First-principles data

Q: What does GGA-PBEsol give for the (100) surface of SrCu2Sb2 in P4/nmm (9.1 Å film)?
A: The density of states within about 0.2 eV of the Fermi energy is 0.421 states/eV per atom.

Task: estimate the vdW-DF result for Bi_i^0 in sodium hexafluorobismuthate (NaBiF6) in #225 (32-atom simulation cell) (remark: doubtful).
Answer: total spin moment per cell 0.001 Bohr magnetons and maximum local spin moment 0.000 Bohr magnetons

Q: What does GGA-PBE give for Y2PBrCl2 in #47 (remark: doubtful: it includes the strain energy of another functional's geometry)?
A: The ΔH_mix relative to Y2PCl3 (P4/mmm) and Y2PBr3 (P4/mmm) is 1.287 meV per atom.

Q: What does PET-OMat-S+D3(BJ) (machine-learned potential) give for a neutral O vacancy in ZrO2 in P42/nmc (24-atom cell, Zr-rich)?
A: The formation energy E_f is 0.79 eV.

Q: What does rigid-ion Morse (force field) give for the (001) face of scheelite-type zirconium silicate (film thickness 10.6 Å)?
A: The surface energy per unit area is 1.73 J m-2.

Task: estimate the PET-OMat-S (machine-learned potential) result for Co3Ir in #221.
Answer: θD from elastic constants 406.2 K

Task: estimate the GGA-PBE result for the (11-20) face of ordered Mg0.75Zn0.25O in #156 (film thickness 4.9 Å).
Answer: average nearest-neighbor distance 1.920 Å, film thickness t from the outermost nuclear positions 3.303 Å and shortest interatomic distance d_min 1.882 Å

Task: estimate the PW91 result for the (11-20) face of rhombohedral antimony (film thickness 10.9 Å) (remark: doubtful: it includes the strain energy of another functional's geometry).
Answer: surface energy per unit area 0.37 J m-2

Q: What does HSE06@PBE give for an isolated sheet of cadmium chloride (CdCl2) in #166 (number of layers: 2)?
A: The calculated minimum vertical band gap is 5.048 eV.
Measurements on bulk CdCl2 (R-3m) find a band gap of 6.4 eV (single crystal, near-normal-incidence reflectance).

Q: What does r²SCAN give for Ga_Al in IrCuAl4 in #97 (1/16 substitution)?
A: The substitution energy is 0.38 eV.

Task: estimate the GGA-PBEsol result for the (100) surface of orthorhombic PtSi in Pnma (8.4 Å film).
Answer: E_vac − EF 5.01 eV
Measurements on PtSi (Pnma) find a work function of 5.4 eV (approximate mid-value of reported values).

Task: estimate the r²SCAN result for the (11-20) face of ordered Mg0.5Zn0.5O in #166 (film thickness 7.5 Å).
Answer: average nearest-neighbor distance 2.036 Å, film thickness t from the outermost nuclear positions 5.906 Å and shortest interatomic distance d_min 1.983 Å

Q: What does r²SCAN give for the (010) surface of In3AlGaN2As3 in Cm (7.8 Å film) (remark: doubtful: it includes the strain energy of another functional's geometry)?
A: The surface energy per unit area is 0.51 J m-2.

Task: estimate the optB86b-vdW result for an isolated sheet of ordered WSe1.5Te0.5 in #11 (1 monolayer) (remark: doubtful: it includes the strain energy of another functional's geometry).
Answer: formation enthalpy -0.33 eV/atom

Task: estimate the GGA-PBE result for GeTiO4 in Cmmm.
Answer: cell parameter a 6.478 Å, unit-cell edge length b 6.505 Å, lattice constant c 2.920 Å, mass density 4.980 g/cm^3, average nearest-neighbor distance 1.930 Å and shortest interatomic distance d_min 1.915 Å

Q: What does MACE-MPA-0 (machine-learned potential) give for V_O^0 (site 6 of 6) in ordered Al1.5Ga0.5O3 in #8 (30-atom supercell, elemental reference states)?
A: The formation energy E_f is 7.26 eV.

Task: estimate the DFT-LDA result for a sheet of As4P3I3 in Cm (1 layer).
Answer: density of states within about 0.2 eV of the Fermi energy 0.384 states/eV per atom

Task: estimate the rev-vdW-DF2 result for an isolated sheet of 2H-tungsten ditelluride (number of layers: 4).
Answer: average nearest-neighbor distance 2.736 Å, thickness between the outermost atoms 24.78 Å and average layer spacing d_avg 7.045 Å

Task: estimate the GGA-PBE result for the (110) face of L10 NiFe in #123 (film thickness 5.3 Å).
Answer: maximum local spin moment 2.971 Bohr magnetons

Task: estimate the GGA-PBEsol result for the (11-20) face of CdZn2SeTe2 in #156 (film thickness 8.5 Å).
Answer: VBM depth below vacuum 5.39 eV

Task: estimate the r2SCAN+D3(BJ) result for an isolated sheet of In6Se5S in #8 (1 monolayer).
Answer: VBM depth below vacuum 6.27 eV

Q: What does GGA-PBEsol give for the (11-20) surface of GaAl2PAs2 in P3m1 (4.0 Å film)?
A: The VBM depth below vacuum is 5.63 eV.

Q: What does SevenNet-0+D3(BJ) (machine-learned potential) give for an isolated sheet of NaSbSeTe in #31 (1 monolayer) (remark: doubtful)?
A: The cleavage energy Ecl is 0.61 J m-2.

Task: estimate the r²SCAN result for N_O (site 2 of 8) in ordered Hf0.25Ti0.75O2 in #8 (6.25% N-doped) (remark: doubtful).
Answer: calculated maximum gap around the Fermi energy 1.140 eV